Calculated properties

At the SevenNet-0 (machine-learned potential) level, Sn2CGe in Fmm2, no. 42 shows a bulk modulus K of 31 GPa. At the LAK level, Al5PSb4 in R3m, no. 160 shows an average volume per atom of 29 Å³ per atom. At the SevenNet-0 (machine-learned potential) level, Mg2TiTaN4 in P2/m, no. 10 shows a lowest q = 0 optical phonon frequency ν_opt (minus sign if imaginary) of 84.28 cm^-1. According to PBEsol, 6H-SiC (+0.8% (0001) biaxial strain) has a strain-induced change in total energy of 2.381 meV per atom and a ⟨σ_∥⟩ (tension positive) of 4.614 GPa. At the PET-MAD-S 1.6 (machine-learned potential) level, MgZr2Sn in P4/mmm, no. 123 shows an average volume per atom of 22 Å³ per atom. According to r²SCAN, BaPbWO6 in P312, no. 149 has a static dielectric constant κ of 26. According to PBEsol+D3, K4Br2IClF4 in Amm2, no. 38 has a calculated lowest direct bandgap of 1.936 eV. At the PBEsol level, LuScCS in R3m, no. 160 shows a lowest q = 0 optical phonon frequency ν_opt (minus sign if imaginary) of 156.6 cm^-1. According to rev-vdW-DF2, BaAu2GaGe in I-4m2, no. 119 has a DOS near E_F (about ±0.2 eV) of 0.475 states/eV per atom, a Hill-averaged shear modulus G_H of 23.99 GPa, a polycrystalline Young's modulus (Hill) of 64.07 GPa, an elastic stiffness c11 of 104.7 GPa, an elastic stiffness c12 of 36.89 GPa and an elastic stiffness c13 of 54.82 GPa. At the HSE06+D3 level, LaHF2 in R3m, no. 160 (remark: without LO-TO splitting) shows a highest phonon wavenumber at q = 0 (without LO–TO splitting) of 1309 cm^-1. According to r2SCAN+D3(BJ), TiSiO4 in I41/a, no. 88 has a lowest q = 0 optical phonon frequency ν_opt (minus sign if imaginary) of 230.6 cm^-1, a mean electronic dielectric constant ε_∞ of 5.596, a long-wavelength refractive index n_∞ averaged over polarisation directions of 2.365 and a refractive index difference n_e − n_o of -0.036. Measurements on unstrained LaAlO3 (R-3c) find a band gap of 5.6 eV (single crystal, optical measurement). According to HSE06, rhombohedral LaAlO3 (+2.4% (10-10) biaxial strain) has a calculated bandgap of 5.1 eV.